First-principles data

Within vdW-DF2, NiAs-type BaO is found to have a volume of 22.2 Å³ per atom. Within rev-vdW-DF2, As₂MgO₆ (P3̄1m, #162) is found to have a volume of 10.2 Å³ per atom. Within DFT (r2SCAN), Mo₃Rh₂W₃ (P4̄m2, #115) is found to have a volume of 15.2 Å³ per atom. AgGaHfPd (F4̄3m, #216) was studied in DFT-PBEsol, where its volume equals 16.5 Å³ per atom. Within CAM-B3LYP+SOC, HgO₃Zn₂ (C2/m, #12) is found to have a volume of 12.2 Å³ per atom. Within DFT (r2SCAN), TiNbRu3Ga (Amm2) (+3% uniaxial strain along [001]) is found to have a volume of 14.7 Å³ per atom. Within DFT (r2SCAN), Nb₄Ni (Fmmm, #69) is found to have a volume of 16.5 Å³ per atom. AsZr₂ (I4/mmm, #139) (at p = 4 GPa) was studied in SOGGA11, where its volume equals 19.4 Å³ per atom. Within MACE-MPA-0 (machine-learned potential), NTi (R3m, #160) is found to have a volume of 9.7 Å³ per atom. As measured, NTi (Fm-3m) has a volume of 9.51 Å³/atom (diffraction). Within r2SCAN+D3(BJ), AsBr₃Zn₃ (Pm, #6) is found to have a volume of 26.7 Å³ per atom. Bi₂O₄Sr (R3̄m, #166) was studied in DFT (LDA), where its volume equals 18.6 Å³ per atom. AgCa (Cmcm, #63) was studied in DFT (r2SCAN), where its volume equals 26.9 Å³ per atom. Experimentally, it has a volume of 27.22 Å³/atom (diffraction).